First-principles data

MnCo7 (P4/mmm), -1% biaxial strain in the (110) plane; DFT-PBE; N(E) within ~0.2 eV of EF 1.244 states/eV per atom; spin polarisation in the vicinity of the Fermi level -67.36 %; highest spin magnetic moment among all atomic sites 2.963 Bohr magnetons; elastic strain energy 2.671 meV/atom; avg. in-plane stress (+ = tension) -3.859 GPa
PtHfSe₂Te₂ (P2/m, No. 10), under 3 GPa pressure; DFT-PBE; N(E) within ~0.2 eV of EF 0.269 states/eV per atom
Nb₂Ta₂CN₃ (I4/mmm, No. 139), under 10 GPa pressure; DFT-r2SCAN; N(E) within ~0.2 eV of EF 0.431 states/eV per atom
W (tungsten); DFT-PBEsol; N(E) within ~0.2 eV of EF 0.462 states/eV per atom; Fermi-surface average of vF 8.222 10⁵ m/s; VRH shear modulus G 157.7 GPa; E_VRH 407.4 GPa; elastic stiffness c11 548.6 GPa; elastic stiffness c12 213.8 GPa [measured: shear modulus 157 GPa (polycrystal, 298 K, typical value, isotropic), Young's modulus 407 GPa (bcc, 298 K), C11 522.39 GPa (cubic, single crystal, 297 K), C12 204 GPa (bcc, 298 K)]
AuTe₂I (Pmma, No. 51), +3% equibiaxial strain in (010); DFT-PBEsol (remark: doubtful); N(E) within ~0.2 eV of EF 0.108 states/eV per atom
CaCu5-type Co₅La; DFT (LDA); N(E) within ~0.2 eV of EF 1.744 states/eV per atom; spin polarisation in the vicinity of the Fermi level -68.22 %; highest spin magnetic moment among all atomic sites 1.407 Bohr magnetons [measured: ordered moment 1.76 μB (for Co, 293 K, time-of-flight neutron powder diffraction)]
CuS (copper monosulfide) (P4₂/mmc, No. 131), +1.5% uniaxial strain parallel to [110]; r²SCAN+D4; N(E) within ~0.2 eV of EF 0.382 states/eV per atom; Fermi-surface average of vF 6.337 10⁵ m/s; elastic strain energy -0.042 meV/atom; uniaxial stress σ (positive in tension) -0.046 GPa
C49 hafnium digermanide, -1% equibiaxial strain in (001); DFT-r2SCAN; N(E) within ~0.2 eV of EF 0.256 states/eV per atom; elastic strain energy 2.640 meV/atom; avg. in-plane stress (+ = tension) -2.323 GPa